Crystal, Space group, System, expt., Theory, Volume per atom [Å^3/atom]
C-type Dy₂O₃, -, -, volume = 15.01 Å³/atom (diffraction), DFT-r2SCAN, 15
Th₅La₂Na₂, "P3̄m1, no. 164", -, -, r²SCAN+rVV10, 33
Sn₉Fe₁₄Sb, "Amm2, no. 38", -, -, DFT-r2SCAN, 18
beta-Gd₂B₄O₉, -, -, -, DFT-r2SCAN, 9
Bi₂CaO₆, "I4/m, no. 87", -, -, DFT-r2SCAN, 18
delta-MoN, "P6₃mc, no. 186", spin-unpolarized, MoN (P63mc): volume = 10.01 Å³/atom (diffraction), DFT-r2SCAN, 10
GeSeS, "I4₁/acd, no. 142", -, -, r²SCAN+rVV10, 26
SnCaO₃, "R3̄, no. 148", -, volume = 13.29 Å³/atom (diffraction), HSEsol, 13
CrRbTe₂, "R3̄m, no. 166", -, -, r²SCANh, 31
AgCuNb, "P6̄m2, no. 187", -, -, DFT-r2SCAN, 15
Ga₄₀Ho₂₁Sb₂, "P1̄, no. 2", -, -, DFT-HSE06, 21
TaSe2, R-3m, -, TaSe2 (P63/mmc): volume = 21.67 Å³/atom (diffraction), r²SCAN+D4, 23
BiBa₃As, "P2₁/c, no. 14", -, -, r²SCAN+rVV10, 42
Cu₂LaLiSe₃, "Pnma, no. 62", -, -, HSE06+D3, 19
Co15Ni2Pb, Cmcm, -, -, DFT-r2SCAN, 12
NH₄Cd₂ClF₄, "Pnma, no. 62", -, -, DFT-r2SCAN, 12
Zr8Rh7Bi8, F-43m, -, -, DFT-r2SCAN, 23
Pb₃O₄, "P4₂/mbc, no. 135", -, "volume = 18.20 Å³/atom (293 K, diffraction)", DFT-r2SCAN, 19
ZrAsP, "Pnma, no. 62", -, -, DFT-r2SCAN, 18
Ni₃LuB₂, "Cmmm, no. 65", -, -, DFT-r2SCAN, 11
BeCdSe₂, "Pna2₁, no. 33", -, -, DFT-r2SCAN, 22
Mo₃Ti₁₈CsC₁₈O₆, "P6̄2m, no. 189", -, -, DFT-r2SCAN, 12
MgBe₃C₄O₁₂, "C2, no. 5", -, -, r²SCAN+rVV10, 11
ScK₃Te₃, "C2/m, no. 12", -, -, r²SCAN+rVV10, 41